First-principles data

| crystal | symmetry | expt. | functional | mean atomic volume [Å³/atom] |
|---|---|---|---|---|
| Nb₂SiO₅ | No. 2 | - | r2SCAN meta-GGA | 11.8 |
| Ag₂ZnSnS₃ | No. 9 | - | r2SCAN+rVV10 | 21.1 |
| Ruddlesden-Popper Ba2ZrO4 | I4/mmm | volume 17.16 Å³/atom (diffraction) | r2SCAN meta-GGA | 16.9 |
| NaInSb | No. 164 | - | r2SCAN+rVV10 | 31.0 |
| AlB₃C₃ | No. 62 | - | r2SCAN meta-GGA | 9.8 |
| CaV2O5 | Pmmn | - | r2SCAN+U | 12.5 |
| CaAu₅ | No. 216 | - | r2SCAN meta-GGA | 19.7 |
| CrMo5Te6 | Pm | - | r2SCAN+rVV10 | 27.1 |